First-principles data

[r2SCAN0] YAuGe (space group P63mc): volume = 21 Å³/atom [measured: volume = 20.52 Å³/atom (diffraction)]
[revPBE+D3, Reuss's bound, as under hydrostatic pressure] indium orthovanadate (space group Cmcm): bulk modulus = 71 GPa [measured: bulk modulus = 69 GPa (powder, synchrotron X-ray diffraction in a diamond-anvil cell)]
[r2SCAN] caesium bismuth telluride (space group C2/m): formation energy = -0.4 eV/atom
[BEEF-vdW] magnesium ferrite (space group Imma): magnetic moment = 0.0 μB/atom [measured: MgFe2O4 (spinel, Fd-3m): saturation moment per atom = 0.157 μB (extrapolated to 0 K)]
[r2SCAN+rVV10] Mn2CaO4 marokite (remark: in its own antiferromagnetic order): magnetic moment = 0.0 μB/atom
[r2SCAN0] LuAu2 (space group I4/mmm): volume = 20 Å³/atom
[r2SCAN+D3] 1T-titanium(IV) selenide (space group P-3m1): formation energy = -1.3 eV/atom
[r2SCAN] magnesium niobium oxide Mg4Nb2O9 (space group P-3c1), geometry optimized at the r²SCAN+rVV10 level (remark: of the electrons alone, at long wavelengths): refractive index = 1.95, birefringence = 0.0205
[r2SCAN+D3] europium hexaboride (space group Pm-3m): lattice constant a = 4.137 Å [measured: a = 4.178 Å (CaB6 type, 300 K)]
[optB88-vdW] dicalcium cuprate (space group Immm): bulk modulus = 119 GPa
[LAK] HfAu2 (space group I4/mmm): formation energy = -0.5 eV/atom
[revTPSS] cotunnite-type barium dihydride: calculated band gap = 3.2 eV
[MS2] magnesium dibromide (space group P-3m1): formation energy = -1.6 eV/atom [measured: formation enthalpy = -524.2 kJ/mol (powder, 298 K, solution calorimetry)]
[PBE+D3] barium yttrium gallium telluride Ba2YGaTe5 (space group Cmc2_1): formation energy = -1.3 eV/atom
[B3LYP] monazite-type strontium chromate(VI): volume = 15 Å³/atom [measured: volume = 14.26 Å³/atom (diffraction)]
[HSE06] c-boron nitride: isotropic shear modulus = 413 GPa, isotropic Young's modulus = 923 GPa, isotropic Poisson's ratio = 0.119, elastic constant C11 = 841 GPa, elastic constant C12 = 186 GPa, elastic constant C13 = 186 GPa [measured: shear modulus = 410 GPa (zincblende, ceramic, resonance ultrasound spectroscopy with micromechanics correction), Young's modulus = 850 GPa (cubic, polycrystal, bulk, 100 nm indent depth, nanoindentation), Poisson's ratio = 0.12 (single crystal, dense-aggregate value from single-crystal elastic constants), C11 = 820 GPa (cubic, 298 K), C12 = 190 GPa (cubic, 298 K)]
[HSE06] tantalum nickel sulfide (space group Cmcm), geometry optimized at the r²SCAN+rVV10 level: calculated least direct gap = 0.43 eV [measured: band gap = 0.3 eV (single crystal, 15 K, electronic Raman scattering)]
[BLYP] antifluorite dilithium telluride: formation energy = -1.2 eV/atom [measured: formation enthalpy = -85 kcal/mol (298 K)]
[PBE] LaAl intermetallic (space group Cmcm): volume = 27 Å³/atom
[PBEsol] calcium aluminum tungsten oxide Ca4Al6WO16 (space group I-43m): elastic constant C33 = 108 GPa, elastic constant C44 = 51.9 GPa, elastic constant C66 = 51.9 GPa
[r2SCAN+D4] K2SO4 (space group Pnma): lattice constant a = 7.424 Å, lattice constant b = 5.709 Å, lattice constant c = 9.988 Å [measured: a = 7.476, b = 5.763, c = 10.071 Å (diffraction, on the paper's own axes)]
[HSEsol] yttrium molybdenum oxide Y2Mo4O15 (space group P2_1/c): lattice constant a = 6.740 Å, lattice constant b = 9.530 Å, lattice constant c = 10.547 Å, cell angle β = 105.23 degrees [measured: a = 6.811, b = 9.583, c = 10.512 Å (monoclinic, single crystal, 293 K, single-crystal X-ray diffraction, on the paper's own axes)]
[G₀W₀@HSE06] alpha-CoI2 (space group P-3m1), on the r2SCAN+U+rVV10 structure: calculated least direct gap = 3.59 eV
[an optimally tuned hybrid with spin-orbit coupling] Pb3BiP3O12 (space group Cc), r2SCAN-optimized structure: calculated least direct gap = 5.22 eV